{"compound": "half-Heusler LuNiSb", "space_group": "F-43m", "method": "r2SCAN+rVV10", "E_form [eV per atom]": -0.97}
{"compound": "scheelite-type BaMoO4", "space_group": "I41/a", "method": "evGW0", "theoretical band-gap energy [eV]": 6.97, "lab value": "band gap = 4.43 eV (Urbach fit of absorption edge)"}